Computed values

Q: What does HISS give for cubic MnIr2Al (Fm-3m) (on the lattice of MnCo2Al)?
A: The magnetization M is 1.10 μ_B/atom.

Task: estimate the vdW-DF3-opt1 result for monoclinic PbSnSSe (Cm).
Answer: E_form -0.54 eV per atom

Q: What does HSE06 give for tetragonal P3O4Br (P4/mmm)?
A: The average volume per atom is 12.1 Å³ per atom.

Q: What does rVV10 give for rhombohedral BiSb3Te6 (R3m) (remark: doubtful: the gap is so narrow that the bands may be crossed or inverted)?
A: The computed band gap is 0.02 eV.
Experimentally, BiSb3Te6 (alloy, R-3m) has a band gap of 0.17 eV (FTIR absorption edge).

Q: What does PBEsol give for rhombohedral HfNbC (R3m) (remark: without LO-TO splitting)?
A: The highest optical phonon frequency at Γ is 640 cm-1.

Q: What does PBEsol give for TaC2 (P6/mmm)?
A: The E_form is 1.27 eV per atom.

Task: estimate the BEEF-vdW result for InGeTe2 (R-3m) (+1.5% biaxial strain in the (0001) plane) (remark: without LO-TO splitting).
Answer: highest optical phonon frequency at Γ 122 cm-1

Q: What does PBEsol give for rhombohedral LiN3 (lithium azide) (R-3m)?
A: The average volume per atom is 10.9 Å³ per atom.

Task: estimate the r²SCAN result for rhombohedral ordered In0.25Al0.75P (R3m).
Answer: lowest ω_opt(Γ) (< 0 if imaginary) 60.85 cm-1, mean κ_lat (T = 300 K) 38.00 W m⁻¹ K⁻¹, in-plane (⊥ c) lattice thermal conductivity at 300 K 49.03 W m⁻¹ K⁻¹ and average lattice thermal conductivity of the isotopically pure crystal at 300 K 38.09 W m⁻¹ K⁻¹

Q: What does HSE12 give for trigonal Ba2SrO3 (P-3m1)?
A: The computed minimum direct band gap is 4.189 eV.

Task: estimate the SevenNet-l3i5 (machine-learned potential) result for monoclinic Li2CdSiSeTe3 (Cm) (remark: without LO-TO splitting).
Answer: highest optical phonon frequency at Γ 371 cm-1

Task: estimate the PBEsol result for tetragonal Pd8Te (I4/mmm) (-2% uniaxial strain along [001]).
Answer: near-Fermi-level density of states (DOS, window half-width ≈ 0.2 eV) 1.007 states/eV per atom, energy relative to the unstrained structure 1.226 meV atom⁻¹ and axial stress under uniaxial loading (tensile positive) -1.368 GPa